Simulation summary

compound; space group; system; method; remark; result; lab value
Ag; Fm-3m; (111) surface, 12.0 Å film; DFT (LDA); doubtful: it includes the strain energy of another functional's geometry; γ_surf 1.15 J m⁻²; Ag (Fm-3m): mean surface energy 1.14 J/m² (crystal-vapor)
Pb3ZrTi2O9; P4mm; Au substituting for Pb (site 3 of 3), 1 in 6; DFT-HSE06; doubtful; theoretical largest Eg near the Fermi energy 1.833 eV; -
orthorhombic Ga2AlN3(0 1 0) surface; Immm, orthorhombic; 6.2 Å thick film; DFT-PBEsol; -; electron affinity χ 4.16 eV; -
tetragonal ordered RuGa0.5Al0.5; P4/mmm, tetragonal; -; DFT-PBEsol; -; "unit-cell edge length a 2.984 Å; lattice parameter c 5.961 Å"; -
orthorhombic CoPdAs(0 1 0) surface; Pnma, orthorhombic; 3.7 Å thick film; DFT-PBEsol; -; E_vac − EF 4.78 eV; -
cubic AuAgIn; F-43m, cubic; neutral point defect Ag_Au, cell size N_atoms = 24; DFT-PBEsol; -; "average outward relaxation of the first-neighbor shell around the defect -0.007 Å; largest atomic shift in the host crystal 0.024 Å"; -
tetragonal Mo2Co; I4/mcm, tetragonal; -; PET-OMat-S (machine-learned potential); -; compression modulus 243 GPa; -
cubic HfSn3C4; P-43m, cubic; -; DFT-PBE; -; enthalpy of formation 0.53 eV/atom; -
tetragonal ordered AgAl0.5Ga0.5Te2; I-4, tetragonal; -; PET-OMAD-S+D3(BJ) (machine-learned potential); -; enthalpy of formation -0.15 eV/atom; -
orthorhombic ruthenium diboride (RuB2); Pmmn, orthorhombic; neutral point defect Va_B, cell size N_atoms = 24; DFT-PBEsol; -; DOS within ~0.4 eV of EF 0.208 states/eV per atom; -
Ti3Ta2Si3; Ama2; -; DFT-r2SCAN; -; DOS within ~0.4 eV of EF 0.711 states/eV per atom; -
ScInN2; P4/mmm; -; PET-MAD-S 1.6 (machine-learned potential); -; enthalpy of formation -1.05 eV/atom; -
monoclinic Ta6NbRu5Cu2; Pm, monoclinic; -; DFT-PBEsol; -; "unit-cell edge length a 6.783 Å; b lattice parameter 3.035 Å; lattice parameter c 10.71 Å"; -
tetragonal Na4MgTe2BrCl; I4mm, tetragonal; -; DFT-r2SCAN; -; ⟨ε∞⟩ 4.132; -
fcc copper(0 0 1) surface; -; 7.1 Å thick film; DFT-r2SCAN; -; DOS within ~0.2 eV of EF 0.346 states/eV per atom; -
rock salt zirconium carbide(0 0 1) surface; -; 11.7 Å thick film; DFT-r2SCAN; -; γ_surf 1.72 J m⁻²; ZrC (Fm-3m): mean surface energy 0.9 J/m²
CsCl-type PdIn(1 1 0) surface; -; 11.5 Å thick film; optB86b-vdW; doubtful: it includes the strain energy of another functional's geometry; γ_surf 0.97 J m⁻²; -
LiAg2Cd; -; (110)-cut slab, thickness of about 9 Å, with substitution of the outermost Cd by Pb; DFT-PBE; doubtful; DOS within ~0.2 eV of EF 0.386 states/eV per atom; -
InSbSe3; -; neutral Se-on-Sb antisite in a sheet, 20-atom cell; DFT (LDA); doubtful; DOS within ~0.4 eV of EF 0.181 states/eV per atom; -
Pb2SSe; R3m; -; DFT (LDA); doubtful: the gap is so narrow that the bands may be crossed or inverted; theoretical smallest valence-to-conduction band gap at the same k-point 0.052 eV; PbS0.5Se0.5 (alloy, Fm-3m): band gap 0.33 eV (300 K)
trigonal ordered Sn0.375Ge0.625; P3m1, trigonal; neutral point defect Va_Sn (site 1 of 3), cell size N_atoms = 32; DFT-PBE; doubtful; "total spin magnetic moment of the cell 0.199 μB; largest single-site spin moment (m_max) 0.011 μB"; -
cristobalite-type boron phosphate; I-4, tetragonal; point defect Si_P, 1/5 substitution; optB88-vdW; -; "total spin magnetic moment of the cell 1 μB; largest single-site spin moment (m_max) 0.201 μB"; -
L11 NiCu(11-20) surface; -; 7.4 Å thick film; BLYP; doubtful: it includes the strain energy of another functional's geometry; γ_surf 1.67 J m⁻²; -
wurtzite InAs; P63mc; (10-10) surface, 3.7 Å film; DFT-r2SCAN; -; γ_surf 0.43 J m⁻²; InAs (F-43m): surface energy 0.43 J/m² (single crystal, (110) face, indentation)
cubic ordered Hf0.75Zr0.125Ti0.125N; Fm-3m, cubic; -; WC; doubtful: it includes the strain energy of another functional's geometry; mixing enthalpy with respect to Pm-3m Hf3ZrN4 and Pm-3m Hf3TiN4 -2.016 meV per atom; -
monoclinic MoSeTe; Cm, monoclinic; isolated sheet, 2-layer; r2SCAN+rVV10; doubtful; electron affinity χ 3.50 eV; -
Se; C2; -; PET-MAD-S 1.6 (machine-learned potential); -; atomic volume 31.2 Å3/atom; Se (P21/c): volume 29.25 Å³/atom (150 K, diffraction)
FeSbS; P21/c; -; DFT-PBEsol; -; "unit-cell edge length a 5.974 Å; b lattice parameter 5.843 Å; lattice parameter c 5.959 Å; mass density 7.261 g/cm³; average nearest-neighbor distance ⟨dNN⟩ 2.292 Å; conventional-cell β 112.8 °"; a = 6.049, b = 5.934, c = 6.051 Å (single crystal, single-crystal X-ray diffraction, on the paper's own axes), density 6.72 g/cm³ (gudmundite, mineral, specific gravity)
hexagonal TiMoN2(11-20) surface; P-6m2, hexagonal; 4.3 Å thick film; DFT-PBE; doubtful: it includes the strain energy of another functional's geometry; γ_surf 2.64 J m⁻²; -
monoclinic Cd2P3Cl(0 0 1) surface; C2/c, monoclinic; 3.8 Å thick film; DFT-PBEsol; doubtful: it includes the strain energy of another functional's geometry; γ_surf 0.53 J m⁻²; -
Ga2NP; P3m1; (11-20) surface, 3.5 Å film; DFT-PBEsol; -; γ_surf 0.38 J m⁻²; -
hexagonal lithium arsenide (Li3As); P6_3/mmc, hexagonal; -; AM05; -; theoretical Eg 0.58 eV; -